DFT results

At the PET-MAD-S 1.6 (machine-learned potential) level, BiAs$_3$Se$_6$ (space group P2$_1$/m) (+0.75% (001) biaxial strain) shows an atomic volume of 27.5 Å3/atom.
At the GGA-PBEsol level, PtNi$_3$Se$_6$ (space group R3) shows an atomic volume of 17.6 Å3/atom.
At the MACE-MPA-0 (machine-learned potential) level, MgIn$_2$SiO$_6$ (space group R-3) (fixed MgY$_2$SiO$_6$ cell) shows a C$_{44}$ of 70.24 GPa, a VRH Poisson's ratio of 0.266, a polycrystalline longitudinal elastic wave velocity v$_l$ of 6.567 km/s, a v$_t$ (polycrystal) of 3.709 km/s and a θ$_D$ from elastic constants of 558.9 K.
At the DFT-LDA level, beta-MnO$_2$ (space group P4$_2$/mnm) (+1.5% (001) biaxial strain) shows a density of states within about 0.2 eV of the Fermi energy of 0.269 states/eV per atom and a highest spin magnetic moment among all atomic sites of 2.611 μ_B. As measured, unstrained MnO2 (P42/mnm) has an ordered moment of 2.34 μB (for Mn).
At the r2SCAN meta-GGA level, ZnSnBi$_2$ (space group P4/mmm) shows a formation enthalpy of 0.29 eV atom⁻¹.
At the r²SCAN+D3(BJ) level, C$_4$H$_9$NO$_2$Se (space group P-1) (under uniaxial strain of -0.5% in the [010] direction) shows a lattice parameter along the a axis of 5.188 angstrom, a b lattice parameter of 5.436 angstrom, a c-axis length of 11.48 angstrom, a calculated density of 2.014 g/cm3, an average distance from each atom to its closest neighbor of 1.152 angstrom and a shortest Se–neighbor distance in the first coordination shell of 1.468 angstrom.
According to PET-OMat-S (machine-learned potential), Co2V2O7 (space group C2/c) has a lowest zone-center optical phonon frequency (negative if imaginary) of 78.67 cm^-1.
According to HSE06 hybrid DFT, Cd$_4$SnSiO$_8$ (space group P2/m) has an electron effective mass of 0.22 m_0.